First-principles data

At the PBE+U level, the thallium cobalt oxide Tl6CoO4 (space group No. 137) shows a formation energy per atom of -0.7 eV/atom.
At the SevenNet-0 (machine-learned potential) level, Mg6HgSn (space group P4/mmm) shows a formation energy per atom of -0.1 eV/atom.
At the revTPSS level, the cesium palladium oxide CsPd2O3 (space group No. 166) (remark: doubtful: it includes the strain energy of another functional's geometry) shows a formation energy per atom of -0.7 eV/atom.
According to DFT (LDA), the magnesium lead tin sulfide MgPb2Sn3S6 (space group No. 123) (remark: doubtful: it includes the strain energy of another functional's geometry) has a formation energy per atom of -0.7 eV/atom.
At the DFT-PBEsol level, Mg2TlAlBr8 (space group Cmmm) shows a formation energy per atom of -1.2 eV/atom.
At the r²SCAN+rVV10 level, lithium niobate-type MgTiO3 shows a formation energy per atom of -3.3 eV/atom. As measured, MgTiO3 (R-3) has a formation enthalpy of -1570 kJ/mol (298 K, Kubaschewski's thermochemical tables).
According to r²SCAN+rVV10, the cesium oxide Cs2O (space group No. 62) (remark: doubtful: it includes the strain energy of another functional's geometry) has a formation energy per atom of -1.2 eV/atom. In the lab, Cs2O (R-3m) shows a formation enthalpy of -345.9 kJ/mol (298 K, thermochemical tables).
At the DFT-PBEsol level, Sb3AsSe3 (space group R3m) shows a formation energy per atom of 0.0 eV/atom.
According to DFT (r2SCAN), the copper gallium selenide CuGaSe2 (space group No. 141) (remark: doubtful: it includes the strain energy of another functional's geometry) has a formation energy per atom of -0.3 eV/atom. Measurements on CuGaSe2 (I-42d) find a formation enthalpy of -316.6 kJ/mol, or -0.8203 eV/atom.
At the SevenNet-0 (machine-learned potential) level, SnSiO4 (space group P2) shows a formation energy per atom of -2.1 eV/atom.
At the SCAN level, 2H-SiC (started as wurtzite) (remark: doubtful: it includes the strain energy of another functional's geometry) shows a formation energy per atom of -0.3 eV/atom. Measurements on SiC (phase not stated) find a formation enthalpy of -65.3 kJ/mol (298 K, marked uncertain).
At the DFT (LDA) level, NaAsSTe (space group No. 25) (remark: doubtful: it includes the strain energy of another functional's geometry) shows a formation energy per atom of -0.4 eV/atom.
At the PET-OMat-S (machine-learned potential) level, Nb2CSi (space group No. 59) shows a formation energy per atom of -0.3 eV/atom.
According to DFT-PBEsol, the Ag-Au compound Ag9Au5 (space group No. 156) has a formation energy per atom of 0.0 eV/atom.
According to PBE+D3(BJ), the tantalum tungsten molybdenum sulfide TaW2MoS8 (space group No. 25) has a formation energy per atom of -1.0 eV/atom.
At the PET-OMAD-S (machine-learned potential) level, CdMg3S3Te (space group P3m1) shows a formation energy per atom of -1.0 eV/atom.